Calculated properties

ordered Mg$_{0.5}$Zn$_{0.5}$S [P-4m2], (112) face / r2SCAN+rVV10 / ionisation energy: 6.50 eV
lithium nickel tin oxide (Li$_{5}$Ni$_{3}$Sn$_{2}$O$_{10}$) [P1] / DFT-HSE06 / computed band gap: 2.60 eV
Cs$_{2}$KSb$_{2}$Cl$_{9}$ [P-3m1] / r2SCAN+rVV10 / magnetic moment per atom: 0.00 Bohr magnetons per atom
PbMg11Zn24O36 [Fmm2] / r2SCANh / ΔH$_{f}$: -1.99 eV/atom
L12 MnNi$_{3}$, double counting: fixed, kelvin: 600 / r2SCAN+DMFT at 600 K with a fixed double counting / magnetic-ion contribution to the states at the poorer edge of the DMFT gap (0 if there is no gap or a wide band sets it): 0.00 %
bismuth gallium oxide (BiGaO$_{3}$) [Pnma] / r2SCAN+U+rVV10 / magnetic moment per atom: 0.00 Bohr magnetons per atom
Bi$_{2}$GeSe$_{4}$ [R3m] / vdW-DF-cx / magnetic moment per atom: 0.00 Bohr magnetons per atom
La$_{2}$Sc$_{2}$Ge$_{2}$O [I4/mmm] / r2SCAN+rVV10 / magnetic moment per atom: 0.23 Bohr magnetons per atom
BaCoO2 [P3121] / r2SCAN+rVV10 / largest atom-resolved magnetic moment: 2.20 Bohr magnetons / magnetization: 0.00 T / energetic preference for ferromagnetism over the lowest-lying alternative ordering: -129 meV per magnetic atom
holmium platinum silicide (HoPtSi) [Pnma], (101) face / RPBE / hydrogen adsorption energy calculated with the RPBE functional: -0.42 eV / sulfur adsorption energy calculated with the RPBE functional: -1.96 eV / hydrogen adsorption energy minus sulfur adsorption energy calculated with the RPBE functional: 1.54 eV
Cu$_{2}$MgSiSe$_{3}$S [Cm] / DFT-r2SCAN / magnetic moment per atom: 0.00 Bohr magnetons per atom
intermetallic ZrVTc$_{2}$ [Fm-3m], (311) face / DFT-r2SCAN / surface energy per unit area: 2.71 J/m^2
ThCoBN [P4/nmm], no spin / DFT-r2SCAN / ΔH$_{f}$: -1.07 eV/atom
BaAu2SiSe4 [I222] / r2SCAN+rVV10 / magnetic moment per atom: 0.00 Bohr magnetons per atom
Sr16SbSi7O32 [P1] / r2SCAN0 / computed band gap: 3.25 eV
AgAuTe4 [P2/c] / DFT-r2SCAN / bulk elastic modulus: 31 GPa; vs measured: bulk modulus 41.1 GPa (low-pressure monoclinic P2/c, single crystal, 300 K, high-pressure XRD)